Sn2Cd2S3Se in Pmm2 / WC / computed bandgap: 0.3 eV
Sr2Nb2O7 in Cmc21 / DFT-HSE06 / computed bandgap: 4.2 eV [measured: band gap 4.1 eV ((110) layered perovskite)]
triclinic Ag1 Au1 La2 O4 in P-1, +1% axial strain in the [010] direction / DFT-HSE06 / computed bandgap: 3.0 eV
monoclinic Fe1 Ge1 Na2 S4 in C2, parallel spin alignment / DFT-PBEsol / computed bandgap: 0.0 eV
wurtzite GaP in P6_3mc / DFT (LDA) / computed bandgap: 1.3 eV [measured: GaP (P63mc): band gap 2.19 eV (nanostructure, film, 10 K, photoluminescence excitation)]
tetragonal Au2 O4 P1 Tl1 in I-42m / revTPSS / computed bandgap: 0.5 eV
orthorhombic C2 Cu1 V5 in Immm / DFT-HSE06 / computed bandgap: 0.0 eV
monoclinic Ca1 Co1 S6 Sr2 in P2_1/c, at the lattice parameters of Sr2CaIrS6 / DFT-HSE06 / computed bandgap: 0.1 eV
monoclinic Al1 K3 P2 in C2/c / DD-RSH-CAM / computed bandgap: 2.5 eV
hexagonal Po1 Zn1 in P6_3mc / r2SCAN0 / computed bandgap: 1.5 eV
4H(b)-TaSe2, -1.6% axial strain in the [11-20] direction / MS0 / computed bandgap: 0.0 eV [measured: unstrained TaSe2 (phase not stated): band gap 0 eV (a metal, no gap)]
tetradymite-type Bi2Se2Te, +1.2% axial strain in the [0001] direction / rev-vdW-DF2 / computed bandgap: 0.6 eV [measured: unstrained Bi2Se2Te (alloy, R-3m): band gap 0.25 eV (ARPES at 10-80 K)]
tetragonal Ge2 Ir1 Pd3 Si2 in P4mm / DFT-r2SCAN / computed bandgap: 0.0 eV
alpha-CF4 in C2/c, pressure: 8 GPa / r2SCAN+rVV10 / computed bandgap: 11.2 eV
orthorhombic Fe1 La1 Se3 in Pnma, opposite spins on successive (110) layers / DFT-HSE06 / computed bandgap: 1.0 eV
rhombohedral Co2 Cu1 Si2 in R3m / HISS / computed bandgap: 0.0 eV
tetragonal C1 Co2 Mg1 Ru1 in P4/mmm, (001) plane strained biaxially by -1.5% / DFT (LDA) / computed bandgap: 0.0 eV
monoclinic Fe5 Ge1 Ni6 in C2/m / DFT-PBEsol / computed bandgap: 0.0 eV
orthorhombic Cd1 S1 Se1 Sn1 in Pmm2, pressure: 8 GPa / optB86b-vdW / computed bandgap: 0.0 eV
tetragonal LaVO4 in I4_1/amd, (001) plane strained biaxially by +2.25% / DFT-HSE06 / computed bandgap: 4.7 eV [measured: unstrained LaVO4 (monoclinic monazite, P21/c): band gap 3.5 eV (powder)]
hexagonal In1 Ni3 in P6_3/mmc, ε = -2.4% along [0001], all other strain components zero / DFT-HSE06 (remark: doubtful: the cell isn't fully relaxed) / computed bandgap: 0.0 eV [measured: unstrained In1 Ni3 (P63/mmc): band gap 0 eV (a metal, no gap)]
rhombohedral B4 Ni1 in R-3m, (0001) plane strained biaxially by +0.8% / DFT-HSE06 / computed bandgap: 0.0 eV
hexagonal Au1 O2 Y1 in P6_3/mmc, -1.5% axial strain in the [11-20] direction / HSE06@PBE / computed bandgap: 3.3 eV
LiZn2GaS4 in I-42m, -2.4% biaxial strain in the (100) plane, other dimensions held / B1WC / computed bandgap: 3.7 eV
gamma-WO3 / DD-RSH-CAM+SOC / computed bandgap: 3.3 eV [measured: band gap 2.8 eV (approximate)]
Y6ScInN8 in P2/m / evGW0@r2SCAN / computed bandgap: 1.1 eV
monoclinic Cl4 Cs1 K2 Rb1 in P2/m / DFT-HSE06 / computed bandgap: 6.2 eV
rhombohedral Mg3 Sn1 Y4 in R-3m, -1.6% axial strain in the [11-20] direction / DFT-HSE06 / computed bandgap: 0.0 eV
tetragonal Al2 Co1 Nb1 in I4/mmm, opposite spins on successive (110) layers / rMS-RPBEl / computed bandgap: 0.0 eV
orthorhombic Ag2 S1 Se2 Sn1 in Cmc2_1 / B3PW91 / computed bandgap: 1.2 eV
monoclinic Cu4 S6 Si1 Sn1 in Cm / DFT-HSE06 / computed bandgap: 0.8 eV [measured: Cu2Sn0.5Si0.5S3 (alloy, Cc): band gap 1.4 eV]
rhombohedral As1 Sb1 Sc2 in R-3m, +1.5% biaxial (10-10) strain at constant perpendicular cell length / mBEEF / computed bandgap: 0.0 eV